Calculated properties

Calculations on tetragonal double perovskite Sr2CaWO6 with r2SCAN+rVV10 yield a calculated Eg of 3.50 eV. As measured, Sr2CaWO6 (P21/c) has a band gap of 3.6 eV (powder, diffuse reflectance).

Calculations on rhombohedral SrPbLuTaO6 (space group R3) with r2SCAN meta-GGA yield an electronic dielectric permittivity εel (r2SCAN meta-GGA) of 4.79.

With r2SCAN meta-GGA, we obtain for orthorhombic CaNiRh2B2 (space group Cmmm) a density ρ of 7.35 g/cm³, a decomposition energy (negative if stable) of 27 meV/atom, an atomization energy per atom of 5.57 eV per atom and a DOS at EF of 0.31 per eV per atom.

With r2SCAN meta-GGA, we obtain for hexagonal Zr6CoIn2 (space group P-62m) a shear modulus G of 52 GPa and a Young's modulus (Y) of 133 GPa.

Calculations on RaFeF6 (space group C2/m) with r2SCAN+U yield a density ρ of 5.54 g/cm³ and a decomposition energy (negative if stable) of -98 meV/atom.

Calculations on Cs2SiH2Br4 (space group P4/mmm) with r2SCAN+rVV10 yield a density ρ of 3.51 g/cm³ and an atomization energy per atom of 3.02 eV per atom.

With r2SCAN meta-GGA, we obtain for NaWMoO6 (space group P4mm) a decomposition energy (negative if stable) of 12 meV/atom and a DOS at EF of 0.17 per eV per atom.

With r2SCAN+rVV10, we obtain for cubic Cs3PSe3 (space group P2_13) a net magnetic moment μ of 0.00 μ_B/atom.